Calculated properties

Task: estimate the r²SCAN result for a (001)-oriented surface of CrLiGe2O6 [C2/c] (5.1 Å thick film).
Answer: largest spin moment on one atom 2.446 μB

Task: estimate the r²SCAN result for a (11-20)-oriented surface of Rh2SrO6 [P-31m] (5.2 Å thick film).
Answer: largest spin moment on one atom 0.000 μB

Task: estimate the r²SCAN result for MnAuCuAl [F-43m].
Answer: largest spin moment on one atom 3.758 μB

Task: estimate the LDA result for a thin (010)-oriented layer of MnCa2O4 (~14 Å thick, indexed on the ordered crystal's axes, outermost Ca replaced by Pb).
Answer: largest spin moment on one atom 3.000 μB

Task: estimate the r2SCAN+D3(BJ)-ATM result for a neutral H vacancy (site 1 of 4) in ZnN2H4Te [P21] (32-atom cell) (remark: doubtful: the result may have an error that comes from the set-up or the analysis).
Answer: largest spin moment on one atom 0.233 μB

Task: estimate the PBEsol+SOC result for α-MoNiO4.
Answer: largest spin moment on one atom 1.512 μB and largest orbital moment on one atom, in size 0.149 μB
In the lab, MoNiO4 (C2/m) shows an ordered moment of 1.62 μB (for Ni, 1.5 K, neutron powder diffraction).

Task: estimate the PBEsol result for a (100)-oriented surface of PuOCl [P4/nmm] (9.8 Å thick film).
Answer: largest spin moment on one atom 4.306 μB

Task: estimate the r²SCAN result for a (001) film of FeF2 (about 10 Å thick, with Br for the outermost F).
Answer: largest spin moment on one atom 3.567 μB

Task: estimate the HSE06 result for MnBaPF [P4/nmm].
Answer: largest spin moment on one atom 3.521 μB

Task: estimate the r2SCAN+rVV10 result for CoC4N2H4Cl2 [Cmmm].
Answer: largest spin moment on one atom 2.594 μB

Task: estimate the HSE06 result for the (11-20) surface of RuAgCu2 [P3m1] (8.0 Å film) (remark: doubtful).
Answer: largest spin moment on one atom 1.438 μB

Q: What does HSE06 give for MnLa2MgO6 [R-3]?
A: The largest spin moment on one atom is 2.702 μB.

Task: estimate the r2SCAN+D3(BJ) result for Ag3RuCa2O6 [C2/m] (remark: not the ground state).
Answer: largest spin moment on one atom 1.794 μB

Q: What does HSE06 give for VAg2BaSe2S2 [C2]?
A: The largest spin moment on one atom is 1.122 μB.

Q: What does r²SCAN give for a (010)-oriented surface of double perovskite NiMnSc2O6 (5.3 Å thick film) (remark: not the ground state)?
A: The largest spin moment on one atom is 2.537 μB.

Q: What does HSE06 give for a substitutional selenium impurity at the iodine site in BiRaO2I [Cmcm] (1 out of 8) (remark: doubtful: two programs disagree under PBEsol)?
A: The largest spin moment on one atom is 0.817 μB.